With r2SCAN-L, we obtain for rhombohedral ordered Si0.5Ge0.1Sn0.4 (space group No. 160) (pressurized to 4 GPa) a computed band gap of 0.00 eV. With r2SCAN, we obtain for cubic NbTiBa2O6 (space group No. 225) a computed band gap of 0.00 eV. With HSE06, we obtain for cubic In5Sr (space group No. 216) a computed band gap of 0.00 eV. Calculations on Pd3Se2 (space group R32) (at 10 GPa) with HSE06 yield a computed band gap of 0.00 eV. Calculations on tetragonal ZrBaN2 (space group No. 129) (pressurized to 4 GPa) with HSE06 yield a computed band gap of 2.02 eV. Experiment gives ZrBaN2 (P4/nmm) at ambient pressure a band gap of 1.97 eV (polycrystal, optical absorption edge). Calculations on triclinic Zn3MgCd2Se6 (space group No. 1) with HSE06 yield a computed band gap of 2.19 eV. With HSE03, we obtain for tetragonal GaCo2Y3 (space group No. 123) a computed band gap of 0.00 eV. Calculations on trigonal Zn3Cd3S2Te4 (space group No. 156) (under +1.12% shear between [1-100] and [0001]) with PBEsol yield a computed band gap of 0.00 eV.